{"formula": "CaZn2P2", "sg": "P-3m1, #164", "xc": "r2SCAN", "magnetization M [μB per atom]": 0.00}
{"formula": "Y3ScO", "sg": "Pm-3m", "xc": "r2SCAN", "magnetization M [μB per atom]": 0.00}
{"formula": "ordered In0.875Ga0.125P", "sg": "F-43m, #216", "xc": "r2SCAN+rVV10", "magnetization M [μB per atom]": 0.00}
{"formula": "Pr2InH2", "sg": "I4/mmm, #139", "xc": "r2SCAN", "remark": "4f moments left out", "magnetization M [μB per atom]": 0.00}
{"formula": "Sc5GeTe4", "sg": "R-3m, #166", "xc": "r2SCAN+rVV10", "magnetization M [μB per atom]": 0.00}
{"formula": "CuGa3P2Te2", "sg": "P-4m2", "xc": "r2SCAN", "magnetization M [μB per atom]": 0.00}
{"formula": "ordered AgGa0.5Al0.5Te2", "sg": "I-4, #82", "xc": "r2SCAN", "magnetization M [μB per atom]": 0.00}
{"formula": "Zr3SiC", "sg": "Cmcm, #63", "xc": "r2SCAN", "magnetization M [μB per atom]": 0.00}
{"formula": "Zr2CdIn3", "sg": "Cmmm, #65", "xc": "r2SCAN", "magnetization M [μB per atom]": 0.00}
{"formula": "MoCoP2", "sg": "P63/mmc, #194", "xc": "r2SCAN", "magnetization M [μB per atom]": 0.00}
{"formula": "Mg2Rh5AlB2", "sg": "P4/mbm, #127", "xc": "r2SCAN", "magnetization M [μB per atom]": 0.00}
{"formula": "CuAl3P2Se2", "sg": "P-4m2, #115", "xc": "r2SCAN", "magnetization M [μB per atom]": 0.00}
{"formula": "CaLa5Se8", "sg": "I-4", "xc": "r2SCAN", "magnetization M [μB per atom]": 0.00}
{"formula": "tantalum monoarsenide", "sg": "I41md, #109", "xc": "r2SCAN", "magnetization M [μB per atom]": 0.00}
{"formula": "Ba2MgAsP", "sg": "Cmc21, #36", "xc": "r2SCAN", "magnetization M [μB per atom]": 0.00}
{"formula": "Mg2VN3", "sg": "Cmc21, #36", "xc": "r2SCAN", "magnetization M [μB per atom]": 0.00}
{"formula": "quaternary Heusler MnCoNiSn", "xc": "r2SCAN", "magnetization M [μB per atom]": 1.50, "experiment": "saturation moment per atom = 1.2 μB (5 K, magnetisation isotherm to 50 kOe)"}
{"formula": "Ni3Sn", "sg": "P63/mmc", "xc": "r2SCAN", "magnetization M [μB per atom]": 0.00}
{"formula": "PrFe4B4", "sg": "P42/n", "xc": "r2SCAN", "remark": "4f moments left out", "magnetization M [μB per atom]": 0.00}
{"formula": "Si2C2H3Cl5", "sg": "P-1, #2", "xc": "r2SCAN", "magnetization M [μB per atom]": 0.00}
{"formula": "full-Heusler ScNi2In", "xc": "r2SCAN", "magnetization M [μB per atom]": 0.00}
{"formula": "Ni2PtSi", "sg": "I4/mcm, #140", "xc": "r2SCAN", "magnetization M [μB per atom]": 0.00}
{"formula": "CaRhIn4", "sg": "Pmma, #51", "xc": "r2SCAN", "magnetization M [μB per atom]": 0.00}
{"formula": "Y2Hf2N3", "sg": "R-3m, #166", "xc": "r2SCAN", "remark": "the magnetic order is undecided", "magnetization M [μB per atom]": 0.07}